Calculations on the (110) ZnMn surface [Fd-3m, #227] with RPBE yield a H adsorption energy (RPBE) of -0.21 eV, a RPBE-calculated adsorption energy E_ads for OH of -0.55 eV and a RPBE ΔΔE_ads (H − OH) of 0.34 eV.
Calculations on Cs2TiTe3O12 [R-3m] with DD-RSH-CAM with spin-orbit coupling yield a theoretical band gap Eg of 4.86 eV.
Calculations on the (210) B2 cobalt aluminide surface [Pm-3m, #221] with r²SCAN yield a work function Φ of 4.33 eV.
With HSE06, we obtain for SnSrLi2O4 [I-42m, #121] a theoretical direct gap Eg^dir of 4.52 eV.
With r²SCAN+rVV10, we obtain for Ta9O25P [I-4, #82] a mass per unit volume of 7.37 g/cm^3, an energy relative to competing phases of 2 meV per atom and an E_coh per atom of 7.35 eV/atom.
Calculations on the (10-2) C6O10N10F2 surface [P21/c, #14] with r²SCAN+rVV10 yield an IP of 8.09 eV.
With r²SCAN, we obtain for half-Heusler RhTiSb a G of 62 GPa and a Young's modulus E of 164 GPa.
In the lab, GeSe2 (amorphous) shows a shear modulus of 11 GPa and a Young's modulus of 27.5 GPa. With r²SCAN+rVV10, we obtain for GeSe2 [Fdd2] a G of 13 GPa and a Young's modulus E of 32 GPa.
Calculations on the (111) surface of LaPt2Ge2 [P4/nmm] with r²SCAN+rVV10 yield a specific surface energy of 1.42 J m-2.
With r²SCAN, we obtain for PbTl2O4 [Pnma, #62] an electron self-trapping energy of 0.05 eV and a self-trapped electron level depth of 0.85 eV.
With GW (G0W0@r²SCAN), we obtain for ZnBeSi2As4 [I-4, #82] (start: r²SCAN) a theoretical band gap Eg of 2.00 eV.
Calculations on a F_{i} center in PtY2Ge [P21/m, #11] with PBEsol yield an Eb of one added F atom of 4.01 eV, a relaxation volume of one F interstitial of 5.0 Å3 and a change in total cell magnetisation on addition of one fluorine atom of 0.00 Bohr magnetons.
Measurements on Mo2N (I41/amd) find a formation enthalpy of -81.89 kJ/mol, or -0.2829 eV/atom (powder, 298 K, combustion calorimetry). Calculations on tetragonal dimolybdenum nitride with r²SCAN yield a formation energy per atom of -0.32 eV/atom.
With r²SCAN, we obtain for K3Au4 [Immm] a magnetic moment of 0.00 μB/atom.
Calculations on U2Al [P6/mmm] with r²SCAN (remark: the magnetic order is undecided) yield a magnetic moment of 0.00 μB/atom.
With r²SCAN, we obtain for the (11-22) Zr2O surface [P312, #149] a work function Φ of 3.46 eV.